DFT results

| Crystal | Space group | Case | Theory | Remark | Result | lab value |
|---|---|---|---|---|---|---|
| Cu2CdSnTeSe3 | Cm | - | r2SCAN+rVV10 | - | net spin moment 0.00 μ_B/atom | - |
| Cu3HfTe4 | P-43m | (100) surface | DFT (r2SCAN) | - | surface energy γ 0.39 J m⁻² | - |
| Ba$_5$OS$_4$ | I4, no. 79 | - | DFT (r2SCAN) | - | depth of the hole polaron level 1.29 eV; self-trapped hole (STH) binding energy 0.38 eV | - |
| Cr$_2$MnTe$_4$ | C2/m, no. 12 | - | r2SCAN+rVV10, for its lowest face | - | surface energy 0.42 J m⁻²; work function 4.88 eV | - |
| W$_3$NbTa$_6$ | P4/mmm, no. 123 | (111)-oriented surface | DFT (r2SCAN) | - | vacuum work function 4.51 eV | - |
| pyrochlore lanthanum dititanate | Fd$\bar{3}$m, no. 227 | - | DFT (r2SCAN) | - | bulk modulus B$_0$ 189 GPa | - |
| Ta$_2$ThO$_7$ | Cmcm, no. 63 | - | DFT (r2SCAN) | - | density 9.68 g/cm³; E$_{hull}$ (compound itself excluded from the hull) 107 meV/atom; cohesive energy 7.51 eV atom⁻¹ | - |
| NaSrHfNbO6 | F-43m | (110) surface | DFT (r2SCAN) | - | surface energy γ 1.28 J m⁻² | - |
| Ir$_4$Mn | I4/m, no. 87 | (101)-oriented surface | DFT (r2SCAN) | - | surface energy γ 2.80 J m⁻² | - |
| mercury(II) bromide iodide (HgIBr) | Cmc2$_1$, no. 36 | - | hybrid DFT (HSE06) | - | calculated VBM–CBM gap 2.96 eV | HgIBr (alloy, Cmc21): band gap 2.7 eV (approximate absorption edge from UV-vis diffuse reflectance) |
| HgCa$_3$ | Pnma, no. 62 | - | r2SCAN+rVV10 | - | bulk modulus B$_0$ 26 GPa | - |
| ilmenite-type zinc metagermanate | R$\bar{3}$, no. 148 | - | a search for hops corrected in HSE06 (with a learned potential, which alone relaxed some or all structures) | - | HSE06 3D percolation barrier for interstitial H migration 0.837 eV | - |
| NbZrN | P4/nmm, no. 129 | V$_{\mathrm{N}}^{0}$ | DFT (r2SCAN) | - | M$_{tot}$(with vacancy) − M$_{tot}$(pristine) 0.00 μB | - |
| corundum-type indium oxide | R$\bar{3}$c, no. 167 | (10$\bar{1}$4)-oriented surface | r2SCAN+rVV10 | - | surface energy γ 1.72 J m⁻² | - |
| LaNi4Si | Cmmm | interstitial Zn | DFT (r2SCAN) | with one Ni atom pushed out of its site, with the framework broken | Zn–host binding energy for a single guest atom -1.82 eV | - |
| Hf$_4$BN$_2$ | C2/m, no. 12 | (31$\bar{1}$)-oriented surface | DFT (r2SCAN) | on (31−1), N next to Hf, H to B and Hf | dissociation barrier of adsorbed NH$_3$ (r2SCAN) 0.60 eV; transition-state (TS) energy for NH$_3$ splitting at the r2SCAN level -0.4 eV; r2SCAN energy of NH$_3$ fragments coadsorbed on neighboring sites -2.27 eV | - |